{"formula": "ScBN₂", "sg": "P6̄m2", "xc": "HSE06", "remark": "doubtful: the k-points may have missed a band edge, or a crossing of bands", "computed smallest direct gap [eV]": 0.198}
{"formula": "PbGe3S4", "sg": "Pm", "case": "on the lattice of PbGe3Se4", "xc": "rev-vdW-DF2", "computed smallest direct gap [eV]": 1.185}
{"formula": "Ti₃ZnLa₂O₁₀", "sg": "I4̄m2", "case": "P = 8 GPa", "xc": "LDA", "computed smallest direct gap [eV]": 2.117}
{"formula": "Al₂InP₂As", "sg": "P3m1", "case": "applied [11̄00]–[112̄0] shear of +2.25%", "xc": "LDA", "computed smallest direct gap [eV]": 0.988}
{"formula": "TiAlCN", "sg": "R3m", "case": "keeping the InTiCN lattice", "xc": "PBEsol", "computed smallest direct gap [eV]": 1.365}
{"formula": "Zn₄SiGe₃N₈", "sg": "P1", "xc": "PBE0@PBE", "computed smallest direct gap [eV]": 4.136}
{"formula": "GaAlSc₂SiO₈", "sg": "Cm", "case": "(010) plane strained biaxially by +2%", "xc": "PBEsol", "computed smallest direct gap [eV]": 3.624}
{"formula": "Zn₄CdTe₅", "sg": "I4̄m2", "case": "P = 4 GPa", "xc": "PBE+D4", "computed smallest direct gap [eV]": 1.466}
{"formula": "Cd₃MgSe₂Te₂", "sg": "P3m1", "xc": "SCAN", "computed smallest direct gap [eV]": 0.769}
{"formula": "wurtzite aluminum arsenide", "sg": "P6₃mc", "case": "keeping the GaAs lattice", "xc": "PBEsol", "computed smallest direct gap [eV]": 1.711, "experiment": "unstrained AlAs (zincblende, F-43m): smallest direct gap 3.03 eV (300 K, excitonic gap, high impurity content, photoluminescence)"}
{"formula": "MgZnO2", "sg": "P-4m2", "xc": "PBEsol0", "computed smallest direct gap [eV]": 4.419, "experiment": "MgZnO2 (alloy, P63mc): band gap 4.5 eV (film)"}
{"formula": "cinnabar-type mercury selenide", "sg": "P3₂21", "case": "(0001) plane strained biaxially by +2.25%", "xc": "HSEsol", "computed smallest direct gap [eV]": 1.371, "experiment": "unstrained HgSe (F-43m): band gap 0.0 eV (zero-gap material)"}
{"formula": "InGaY₂N₄", "sg": "R3m", "case": "keeping the Y₂ScInN₄ lattice", "xc": "LAK", "computed smallest direct gap [eV]": 1.898}
{"formula": "Ga₃Al₄As₇", "sg": "R3m", "case": "R3m ordered phase, 14% dissimilar pairs", "xc": "r2SCAN", "computed smallest direct gap [eV]": 1.221}
{"formula": "CuSbSe₂ (copper antimony diselenide)", "sg": "Pnma", "case": "keeping the CuSbS₂ lattice", "xc": "RPBE+D3", "remark": "doubtful: the gap is so narrow that the bands may be crossed or inverted", "computed smallest direct gap [eV]": 1.073}
{"formula": "orthorhombic zinc chloride", "xc": "PBE0@PBE", "computed smallest direct gap [eV]": 6.417}